| Crystal | Space group | System | experimental value | Method | Remark | Result |
|---|---|---|---|---|---|---|
| Co1 Mn1 Sc1 | Imma, no. 74 | - | - | PBEsol | not the ground state | lattice parameter a 4.552 Å; unit-cell parameter b 4.991 Å; lattice constant c 6.967 Å; mass density 6.665 g/cm3; average nearest-neighbor distance 2.477 Å; shortest Mn–neighbor distance in the first coordination shell 2.276 Å |
| Ge1 Si7 Sn4 | Cm, no. 8 | -2% strain applied along the [010] axis | - | r2SCAN | - | lattice parameter a 18.18 Å; unit-cell parameter b 4.026 Å; lattice constant c 8.306 Å; mass density 4.183 g/cm3; average nearest-neighbor distance 2.456 Å; shortest Si–neighbor distance in the first coordination shell 2.368 Å |
| Ga1 In1 Sb2 | P3m1, no. 156 | - | - | PBEsol | - | lattice parameter a 4.454 Å; lattice constant c 7.351 Å; mass density 5.628 g/cm3; average nearest-neighbor distance 2.698 Å |
| S1 Sb4 Se1 Te4 | C2/m, no. 12 | at a pressure of 4 GPa | - | PBE+D3(BJ) | - | lattice parameter a 18.90 Å; unit-cell parameter b 4.079 Å; lattice constant c 7.058 Å; mass density 6.818 g/cm3; average nearest-neighbor distance 2.898 Å; average Sb-site bond length (6 nearest neighbors) 2.915 Å |
| Ge1 Pb1 Si1 Sn1 | Pmm2, no. 25 | +1.5% biaxial strain parallel to (001) | - | PBEsol | - | lattice parameter a 4.408 Å; unit-cell parameter b 4.414 Å; lattice constant c 18.22 Å; mass density 5.995 g/cm3; average nearest-neighbor distance 2.665 Å; shortest Pb–neighbor distance in the first coordination shell 2.684 Å |
| In2 S1 Se1 | Cm, no. 8 | ordered Cm structure with 39% unlike-atom pairs | - | PBE+D3(BJ) | - | lattice parameter a 16.55 Å; unit-cell parameter b 3.959 Å; lattice constant c 13.71 Å; mass density 5.087 g/cm3; average nearest-neighbor distance 2.582 Å; conventional unit-cell parameter β 97.95 degrees |
| Ni2 Pd3 Pt1 Si3 | Amm2, no. 38 | +2% strain applied along the [100] axis | - | PBEsol | - | lattice parameter a 3.591 Å; unit-cell parameter b 10.47 Å; lattice constant c 6.235 Å; mass density 10.14 g/cm3; average nearest-neighbor distance 2.353 Å; shortest Ni–neighbor distance in the first coordination shell 2.288 Å |
| C2 Ge1 Ti3 | P6_3/mmc, no. 194 | -0.75% biaxial strain parallel to (0001) | unstrained C2 Ge1 Ti3 (P63/mmc): a = 3.07, c = 17.76 Å, density 5.55 g/cm³ | PBEsol | - | lattice parameter a 3.040 Å; lattice constant c 17.80 Å; mass density 5.600 g/cm3; average nearest-neighbor distance 2.193 Å; shortest C–neighbor distance in the first coordination shell 2.066 Å; longest C–neighbour distance in the first coordination sphere 2.168 Å |
| As1 Ga2 N1 | P3m1, no. 156 | - | - | PBEsol | - | lattice parameter a 3.571 Å; lattice constant c 6.024 Å; mass density 5.700 g/cm3; average nearest-neighbor distance 2.090 Å |
| Al1 Ga1 La2 O6 | P4/mmm, no. 123 | at a pressure of 7.5 GPa | - | PBEsol | - | lattice parameter a 3.778 Å; lattice constant c 7.556 Å; mass density 7.244 g/cm3; average nearest-neighbor distance 2.028 Å; shortest La–neighbor distance in the first coordination shell 2.658 Å; longest La–neighbour distance in the first coordination sphere 2.685 Å |
| CoAg | R-3m | at 12 GPa | - | PBE | - | lattice parameter a 2.655 Å; lattice constant c 13.24 Å; mass density 10.28 g/cm3; average nearest-neighbor distance 2.655 Å; shortest Ag–neighbor distance in the first coordination shell 2.655 Å; longest Ag–neighbour distance in the first coordination sphere 2.687 Å |
| tetragonal γ-LiAlO2 | - | +0.8% biaxial strain parallel to (001) | unstrained LiAlO2 (P41212): a = 5.169, c = 6.268 Å; unstrained LiAlO2 (γ, P41212): density 2.55 g/cm³ | PBEsol | - | lattice parameter a 5.215 Å; lattice constant c 6.224 Å; mass density 2.587 g/cm3; average nearest-neighbor distance 1.810 Å; shortest Li–neighbor distance in the first coordination shell 1.945 Å; longest Li–neighbour distance in the first coordination sphere 2.055 Å |
| Al1 Mg2 Mn3 Se8 | R-3m, no. 166 | +2% biaxial strain parallel to (11-20) | - | PBEsol | - | lattice parameter a 7.641 Å; lattice constant c 18.93 Å; mass density 4.631 g/cm3; average nearest-neighbor distance 2.558 Å; shortest Mn–neighbor distance in the first coordination shell 2.552 Å; longest Mn–neighbour distance in the first coordination sphere 2.585 Å |
| Ag1 H2 K1 O2 | Amm2, no. 38 | at a pressure of 6 GPa | - | PBE | - | lattice parameter a 3.457 Å; unit-cell parameter b 3.522 Å; lattice constant c 11.62 Å; mass density 4.247 g/cm3; average nearest-neighbor distance 1.474 Å; average first-shell bond length around the Ag site 2.364 Å |
| In4Te3S | Cmmm | +0.8% biaxial strain in the (001) plane | - | PBE | - | lattice parameter a 7.172 Å; unit-cell parameter b 12.21 Å; lattice constant c 11.91 Å; mass density 5.566 g/cm3; average nearest-neighbor distance 2.950 Å; shortest In–neighbor distance in the first coordination shell 2.533 Å |
| Ba2 Hg1 O4 Zn1 | P2, no. 3 | - | - | PBE | - | lattice parameter a 7.236 Å; unit-cell parameter b 6.038 Å; lattice constant c 10.47 Å; mass density 6.581 g/cm3; average nearest-neighbor distance 2.154 Å; conventional unit-cell parameter β 90.20 degrees |
| Ge2 Mn1 Nd2 P1 | Pnnm, no. 58 | - | - | PBE | - | lattice parameter a 11.07 Å; unit-cell parameter b 11.34 Å; lattice constant c 4.045 Å |
| N1 Nb1 | Fm-3m, no. 225 | - | a = 4.42 Å (rock salt), density 8.4 g/cm³ (NaCl type) | PBE | - | lattice parameter a 4.420 Å; mass density 8.226 g/cm3; average nearest-neighbor distance 2.210 Å |
| Pd8In2Se | P4/mmm | - | a = 4.005, c = 10.952 Å (powder diffraction) | LDA | - | lattice parameter a 3.958 Å; lattice constant c 10.86 Å; mass density 11.32 g/cm3; average nearest-neighbor distance 2.644 Å |
| In1 N7 Sc6 | R-3m, no. 166 | +4.5% biaxial strain parallel to (0001) | - | PBEsol | - | lattice parameter a 3.332 Å; lattice constant c 53.16 Å; mass density 4.704 g/cm3; average nearest-neighbor distance 2.295 Å; shortest Sc–neighbor distance in the first coordination shell 2.270 Å; longest Sc–neighbour distance in the first coordination sphere 2.303 Å |
| Ba3 Hf2 O9 Zr1 | P4/mmm, no. 123 | - | - | PBEsol | - | lattice parameter a 4.165 Å; lattice constant c 12.50 Å; mass density 7.692 g/cm3; average nearest-neighbor distance 2.253 Å |
| Bi2 Pb2 Te5 | P-3m1, no. 164 | - | a = 4.46, c = 17.5 Å (hexagonal); Bi2 Pb2 Te5 (Pb2Bi2Se5 type, P-3m1): density 8.1 g/cm³ (film, from lattice parameters, electron diffraction) | rev-vdW-DF2 | - | lattice parameter a 4.487 Å; lattice constant c 18.20 Å; mass density 7.694 g/cm3; average nearest-neighbor distance 3.096 Å |
| B3 Ga1 N2 P2 | P3m1, no. 156 | - | - | rev-vdW-DF2 | - | lattice parameter a 3.085 Å; lattice constant c 13.38 Å; mass density 2.893 g/cm3; average nearest-neighbor distance 1.781 Å |
| Ge1 Si1 | C2/m, no. 12 | +0.75% biaxial strain parallel to (100) | - | PBE | - | lattice parameter a 13.14 Å; unit-cell parameter b 3.999 Å; lattice constant c 11.30 Å; mass density 3.741 g/cm3; average nearest-neighbor distance 2.407 Å; shortest Si–neighbor distance in the first coordination shell 2.373 Å |